With GLLB-SC, we obtain for rhombohedral ordered In1.5Ga0.5O3 (space group R3) (under biaxial strain of -1% in the (0001) plane) a computed band gap of 3.04 eV.
With HSE06@PBE, we obtain for cubic perovskite lanthanum aluminate (under biaxial strain of -0.8% in the (001) plane) a computed band gap of 5.05 eV. As measured, unstrained LaAlO3 (amorphous) has a band gap of 5.6 eV.
Calculations on cubic Hg2O (mercury(I) oxide) (space group Pn-3m) (at 2 gigapascals) with rev-vdW-DF2 yield a computed band gap of 0.00 eV.
With DFT-PBEsol, we obtain for rocksalt calcium selenide (space group Fm-3m) a computed band gap of 1.91 eV. As measured, it has a band gap of 3.85 eV.
With rSCAN, we obtain for orthorhombic Ba2SrHfTi2O9 (space group Cmmm) a computed band gap of 2.56 eV.
With PBE+D3(BJ), we obtain for Pb9TiO11 (space group P4) (-2.25% biaxial strain in the (001) plane, other dimensions held) a computed band gap of 1.52 eV.
With HSE06@PBE, we obtain for monoclinic ordered In0.5Al0.5S0.75Se0.25 (space group Pm) (under biaxial strain of +1.5% in the (010) plane) a computed band gap of 2.11 eV.
With PBEsol+U, we obtain for LiTi2O4 spinel (under biaxial strain of +3% in the (001) plane) a computed band gap of 0.00 eV.
With PBE+D3(BJ), we obtain for P-gold(I) bromide a computed band gap of 1.52 eV.
Calculations on rhombohedral ordered Ba0.5Sr0.5O (space group R-3m) (-4.5% (0001) biaxial strain, out-of-plane dimension fixed) with HSEsol yield a computed band gap of 3.75 eV.
With GW (G0W0 from PBE), we obtain for trigonal ordered GaP0.25As0.75 (space group P3m1) a computed band gap of 1.17 eV. In experiments on GaP0.25As0.75 (alloy, F-43m), the band gap is 1.72 eV (film, photoluminescence).
Calculations on Pb3SnS4 (space group P4/mmm) (+2.4% biaxial strain in the (110) plane, other dimensions held) with PBE0 yield a computed band gap of 1.02 eV.
With DFT-PBE, we obtain for Fe6GaBi (space group P-6m2) (spins alternating (0001) planes) a computed band gap of 0.00 eV.
With revTPSS, we obtain for monoclinic ordered Sn0.25Si0.75O2 (space group C2) (+3% strain applied along the [010] axis) a computed band gap of 3.83 eV.
Calculations on NbN (space group P63/mmc) (on the lattice of MoN) with DFT-PBEsol yield a computed band gap of 0.00 eV. In the lab, unstrained NbN (δ, cubic, Fm-3m) shows a band gap of 0 eV (a metal, no gap).
Calculations on LaScTa2O8 (space group Cm) (-2% uniaxial strain along [100]) with BLYP yield a computed band gap of 3.33 eV.
With PBE0@PBE, we obtain for sinoite (disilicon dinitride oxide) a computed band gap of 7.26 eV.
With HSE06@PBE, we obtain for orthorhombic LiGaAsCl (space group I212121) a computed band gap of 1.90 eV.
Calculations on cubic cesium lead bromide (+3% strain applied along the [110] axis) with HSE06+D3(BJ) yield a computed band gap of 2.03 eV.
With DFT (r2SCAN), we obtain for monoclinic TaNbO5 (space group C2/m) (C2/m-ordered, unlike-pair fraction 100%) a computed band gap of 3.06 eV.
With DFT (r2SCAN), we obtain for WTiGe2 (space group Pmm2) a computed band gap of 0.00 eV.
Calculations on monoclinic ordered InP0.75As0.25 (space group Cm) with DFT-PBEsol yield a computed band gap of 0.29 eV.
Calculations on CuAu-ordered AlInAs2 (space group P-4m2) (-1.2% biaxial strain in the (001) plane) with HSE06@PBE yield a computed band gap of 1.43 eV.
With PBE+D3(BJ), we obtain for monoclinic CsLuC2O6 (space group C2/c) a computed band gap of 4.38 eV.
With HSE06@PBE, we obtain for orthorhombic ordered Ba0.5Sr0.5ZrO3 (space group Amm2) (under biaxial strain of -3% in the (100) plane) a computed band gap of 5.08 eV.
Calculations on HfZrCN (space group R3m) with TPSS yield a computed band gap of 0.00 eV.
Calculations on rhombohedral Ni6MnO8 (space group R-3m) (+1% (0001) biaxial strain, out-of-plane dimension fixed) with DFT-PBE (remark: doubtful) yield a computed band gap of 0.97 eV.
With hybrid DFT (HSE06), we obtain for tetragonal K2PtH4 (space group I4/mmm) a computed band gap of 3.80 eV.
With DFT-PBEsol, we obtain for rhombohedral PbSb2O6 (lead metaantimonate) (space group R-3m) (at 4.5 gigapascals) a computed band gap of 2.36 eV. When PbSb2O6 (P-31m) is measured, the optical gap is 3.54 eV (taking the edge as indirect, at an unstated temperature, by diffuse reflectance, on a powder).
With hybrid DFT (HSE06), we obtain for tetragonal ordered Mg0.5Cd0.5S (space group P4/mmm) a computed band gap of 1.23 eV.
With DFT (r2SCAN), we obtain for tetragonal LuBiTi2O6 (space group P4/mmm) a computed band gap of 0.00 eV.
Calculations on monoclinic ordered Ge0.25Si0.75O2 (space group C2/m) with GW (G0W0 from PBE) yield a computed band gap of 6.75 eV.